DFT results

ZnSiAs2 (I-42d), on the lattice of CdSiAs2 by LDA → calculated band gap 0.31 eV; vs experiment: unstrained ZnSiAs2 (I-42d): band gap = 1.75 eV
ReSnS₂Se₂ (P3m1, #156), uniaxial strain ε = -2% along [112̄0] by PBE+D3(BJ) → lattice constant a 3.503 Å, lattice constant c 11.95 Å, density 7.009 g/cm³, mean distance to the nearest neighbour 2.519 Å, shortest distance from Sn to its first shell of neighbours 2.544 Å, longest distance from Sn to its first shell of neighbours 2.733 Å
Cd₃Zr (Pm3̄m, #221) by r2SCAN (remark: without LO-TO splitting) → top optical phonon 173 cm-1
Al₂AsN (P4/mmm, #123) by r2SCAN → volume 13.5 Å³/atom
cubic perovskite Rh₃ScB by PBEsol → volume 13.6 Å³/atom; vs experiment: volume = 13.56 Å³/atom (diffraction)
AuNi2Sn (P-6m2), on the lattice of AuCu2Sn by PBE → calculated band gap 0.00 eV
zinc-blende CdTe (F4̄3m, #216), uniaxial strain ε = +1% along [001] by Stillinger-Weber (force field) → volume 34.6 Å³/atom; vs experiment: unstrained CdTe (F-43m): volume = 34.01 Å³/atom (diffraction)
CrTiO₄ (Pmn2₁, #31) by PW91 → calculated band gap 0.00 eV
Zr₃HfCN₃ (P3m1, #156), applied [11̄00]–[0001] shear of +2.25% by r2SCAN → density of states within about 0.2 eV of the Fermi level 0.254 states/eV per atom, energy relative to the unstrained cell 2.210 meV/atom, shear stress 2.608 GPa
ordered BaZr₀.₅Ti₀.₅O₃ (P4mm, #99), uniaxial strain ε = -2% along [100] by rigid-ion Morse (force field) (remark: doubtful) → lowest optical phonon at the zone centre (negative if imaginary) 106.4 cm⁻¹
TiZrS4 (P3m1), -0.75% uniaxial strain along [11-20] by PBE+D3(BJ) → lattice constant a 3.512 Å, lattice constant c 11.45 Å, density 3.648 g/cm³, mean distance to the nearest neighbour 2.483 Å, shortest distance from Ti to its first shell of neighbours 2.434 Å, longest distance from Ti to its first shell of neighbours 2.450 Å
GaAlSc₂SiO₈ (Cm, #8), biaxially strained by +2% in the (010) plane by PBEsol → mean electron mass 0.92 m_e